Ga1 In3 Se3 Te1 (#156), ε_biax = +1.2% in the (0001) plane
functional: DFT-HSE06
remark: doubtful: the step to a band edge, which was taken from another method's bands, may not hold here
calculated smallest direct gap: 0.497 eV

GaAlN2 (P3m1), +1% biaxial strain in the (0001) plane
functional: GW (G₀W₀@PBE)
calculated smallest direct gap: 4.072 eV

In2 O3 (#148)
functional: DFT-PBEsol
calculated smallest direct gap: 1.163 eV
experimental value: In2 O3 (Ia-3): band gap = 2.6 eV

cubic LaAlO3 (Pm-3m), -4.5% uniaxial strain along [111], other dimensions held
functional: GW (G₀W₀@PBE)
calculated smallest direct gap: 4.534 eV
experimental value: unstrained LaAlO3 (perovskite, R-3c): band gap = 5.6 eV

O4 Te3 (#47), at p = 2 GPa
functional: HSE03
calculated smallest direct gap: 0.885 eV

rutile-type ZrO2, ε_biax = -1.5% in the (001) plane
functional: DFT-PBE
calculated smallest direct gap: 3.637 eV
experimental value: unstrained ZrO2 (monoclinic, P21/c): smallest direct gap = 5.3 eV (electron energy loss spectroscopy)

Hf3 O8 Zr1 (#65)
functional: TPSS
calculated smallest direct gap: 3.624 eV

HfO2 (P42/nmc)
functional: PBE0
calculated smallest direct gap: 7.128 eV
experimental value: HfO2 (phase not stated): smallest direct gap = 5.9 eV

Ge2 S1 Te1 (#160), +1.5% biaxial strain parallel to (10-10), zero out-of-plane strain
functional: DFT-PBEsol
calculated smallest direct gap: 0.430 eV

Hg1 Mg2 S2 Se1 (#156), with the lattice vectors of Cd2HgS2Se
functional: DFT-PBEsol
calculated smallest direct gap: 0.516 eV

Al1 Ga1 In2 O6 (#187), ε_biax = +1% in the (0001) plane
functional: PBE0@PBE
calculated smallest direct gap: 4.091 eV

2H-MoTe2 (P63/mmc), -2% biaxial strain in the (0001) plane
functional: DFT (LDA)
calculated smallest direct gap: 1.073 eV
experimental value: MoTe2 (P63/mmc): smallest direct gap = 1.06 eV (roughly, as the A exciton's energy, at an unstated temperature, by spectroscopic ellipsometry, on exfoliated multilayer flakes)

Mo1 Se3 Te1 W1 (#156), -2.25% [11-20] uniaxial strain
functional: GW (G₀W₀@PBE)
remark: doubtful
calculated smallest direct gap: 1.330 eV

hexagonal GeSb2Te4 (#166)
functional: DFT-HSE06
remark: doubtful: the step to a band edge, which was taken from another method's bands, may not hold here
calculated smallest direct gap: 0.556 eV

As1 O5 V1 (#31), ε_biax = -0.75% in the (001) plane
functional: PBE+D3(BJ)
calculated smallest direct gap: 1.805 eV

ZnSiO3 (R32), -3% uniaxial strain along [0001], other dimensions held
functional: HSE06@PBE
calculated smallest direct gap: 6.028 eV

hawleyite (CdS)
functional: DFT-PBE
calculated smallest direct gap: 1.002 eV
experimental value: band gap = 2.4 eV (sphalerite)

Ce2 O6 Sn1 (#164)
functional: DFT (LDA)
calculated smallest direct gap: 1.719 eV

Al1 N2 Sc1 (#156), at p = 5 GPa
functional: HSEsol
calculated smallest direct gap: 4.623 eV

C2 Cu1 In1 O6 (#148)
functional: DFT-PBE
calculated smallest direct gap: 0.209 eV

Ge3Si3N8 (Pm), +2% uniaxial strain along [001], other dimensions held
functional: DFT-PBE
calculated smallest direct gap: 2.879 eV

wurtzite InAs, -4.5% biaxial strain parallel to (0001), zero out-of-plane strain
functional: DFT-HSE06
calculated smallest direct gap: 0.266 eV
experimental value: InAs (wurtzite, P63mc): band gap = 0.44 eV (nanostructure, 300 K, polarized photocurrent spectroscopy)

In1 O3 Sc1 (#161), ε_biax = +1% in the (10-10) plane
functional: DFT-r2SCAN
calculated smallest direct gap: 3.437 eV

CsCl-type RbCl, ε_biax = -1% in the (110) plane
functional: GW (G₀W₀@LDA)
calculated smallest direct gap: 7.863 eV
experimental value: unstrained RbCl (Fm-3m): band gap = 8.3 eV

Be2 Mg1 P2 (#164), -1.6% [11-20] uniaxial strain
functional: HSE06@PBE
calculated smallest direct gap: 3.401 eV

cubic perovskite BaZrO3, applied [001]–[110] shear of +2.25%
functional: GW (G₀W₀@PBE)
calculated smallest direct gap: 4.722 eV
experimental value: unstrained BaZrO3 (cubic perovskite, Pm-3m): smallest direct gap = 4.89 eV (UV-visible transmittance)

Ge1 Ti1 (#216), with the lattice vectors of SnGe
functional: DFT-HSE06
calculated smallest direct gap: 0.910 eV

Ba1 Mg1 S2 (#166)
functional: DFT-PBEsol
calculated smallest direct gap: 2.523 eV

Ca1 O6 Sr1 Ti2 (#123), at p = 8 GPa
functional: DFT-HSE06
calculated smallest direct gap: 3.779 eV

S2 Se2 Sn1 Zr1 (#156), with the lattice vectors of TiSnS2Se2
functional: B3LYP
calculated smallest direct gap: 2.167 eV

Hf2 S1 Se3 (#5)
functional: HSE06@PBE
calculated smallest direct gap: 2.894 eV
experimental value: Hf2 S1 Se3 (alloy, P-3m1): band gap = 1.35 eV (300 K, optical absorption edge)

alpha-quartz-type CO2
functional: WC
calculated smallest direct gap: 6.347 eV